First-principles data

| Crystal | Symmetry | System | Theory | Remark | Result | measured |
|---|---|---|---|---|---|---|
| cadmium sulfide (CdS) | P6₃mc | - | DFT-PBEsol | - | lowest Γ-point phonon frequency excluding acoustic modes (imaginary reported as negative) 36.67 cm^-1 | - |
| Lu₂CdS₄ | Fd3̄m | - | DFT (LDA) | - | cell volume per atom 22.9 A^3/atom | volume 23.41 Å³/atom (diffraction) |
| PbSnO2 | P4mm | - | HSE06@PBE | - | theoretical E_gap 1.23 eV | - |
| ilmenite-type zinc metastannate | - | biaxially strained by +2% in the (0001) plane | GLLB-SC | doubtful | reciprocal of the direction-averaged inverse hole effective mass 4.419 m₀ | - |